According to HSE06, Ba2SrCaS4 in P-1 has a volume of 29.2 Å³ per atom.
According to PET-MAD-S 1.6+D3(BJ) (machine-learned potential), NaLi2AgI4 in Aem2 has a volume of 34.6 Å³ per atom.
At the r²SCAN level, dicalcium stannate in No. 55 (+1.5% biaxial strain in the (010) plane) shows a volume of 13.3 Å³ per atom. Measurements on unstrained Ca2SnO4 (Pbam) find a volume of 13.02 Å³/atom (diffraction).
According to PBEsol, NbAl6 in C2/m (+1.6% uniaxial strain along [001]) has a volume of 16.5 Å³ per atom.
According to r²SCAN, Au5Ag4Sb in No. 156 (at 16 GPa) has a volume of 18.2 Å³ per atom.
According to r²SCAN+SOC, MgNa2SnSe4 in No. 82 has a volume of 29.4 Å³ per atom.
According to PBEsol, PbMgSn2Se4 in No. 65 has a volume of 25.4 Å³ per atom.
At the r²SCAN level, CrCu2ZnN in No. 123 (remark: doubtful) shows a volume of 11.9 Å³ per atom.
At the r²SCAN+D3(BJ) level, Nb2Mo2S5Se3 in No. 156 (at 3 GPa) shows a volume of 18.3 Å³ per atom.
At the PBEsol+D3(BJ) level, strontium digallide in No. 191 (+3% uniaxial strain along [1-100]) shows a volume of 24.6 Å³ per atom.
At the r²SCAN level, Sr4Ru2CoNiSi4 in No. 42 shows a volume of 24.1 Å³ per atom.
According to vdW-DF3-opt2, ordered Ge0.125Si0.875 in No. 166 (+2.4% biaxial strain in the (0001) plane) has a volume of 23.1 Å³ per atom.
According to r²SCAN, Nb5MnRh4 in No. 123 has a volume of 15.4 Å³ per atom.
According to SG4, Mg2PdGaO6 in No. 146 has a volume of 10.1 Å³ per atom.
According to PBEsol, Ta11Cr in No. 65 has a volume of 17.1 Å³ per atom.
According to PBEsol, Hf5C4O in No. 166 has a volume of 12.2 Å³ per atom.